First-principles data

tetragonal CrMnPd6 [P4/mmm, #123] was studied in GGA-PBEsol, where its net moment equals 0.83 μB per atom.

ZnAuSb [P63mc] was studied in SevenNet-0 (machine-learned potential) (remark: doubtful: it relaxed to a cell whose proportions differ from the given one's by over 8%), where its energy of formation equals -0.11 eV per atom.

Within GGA-PBEsol, monoclinic TiCo5 [Cm, #8] is found to have a shortest distance from Ti to its first shell of neighbours of 2.445 Å and a longest distance from Ti to its first shell of neighbours of 2.562 Å.

ScHf2NbO8 [I-4m2] was studied in BLYP (remark: doubtful: it includes the strain energy of another functional's geometry), where its energy of formation equals -3.23 eV per atom.

hexagonal SrAuBi [P-6m2, #187] was studied in MS-PBEl, where its volume equals 31.0 Å³ per atom. Experiment gives SrAuBi (P63/mmc) a volume of 28.80 Å³/atom (diffraction).

Within r²SCAN, rhombohedral dysprosium oxyfluoride is found to have a volume of 13.3 Å³ per atom.

LaAlGa2O6 [R-3] was studied in r²SCAN, where its mean electron mass equals 0.44 electron masses.

Within MACE-MPA-0+D3(BJ) (machine-learned potential), In2Al5P3As4 [R3m] is found to have a volume of 23.1 Å³ per atom.

tetragonal BaMg2LaFe [P4/mmm, #123] (-1% biaxial strain in the (001) plane) was studied in MACE-MPA-0 (machine-learned potential), where its volume equals 28.8 Å³ per atom.

monoclinic Ba2InGaO5 [Cm, #8] (+1% biaxial strain in the (001) plane, other dimensions held) was studied in SG4, where its mean electron mass equals 0.31 electron masses.

tetragonal RuPd3Ge2Si2 [P4mm, #99] (-0.75% biaxial strain in the (001) plane) was studied in GGA-PBEsol, where its net moment equals 0.06 μB per atom.

Within GGA-PBEsol, La3Cr2N6 [I4/mmm] (spins alternating (100) planes) (remark: doubtful: a label or description may not fit the structure that was computed) is found to have a largest spin moment on one atom of 0.617 μB and an energy relative to the ferromagnetic start of -9.30 meV per Cr atom.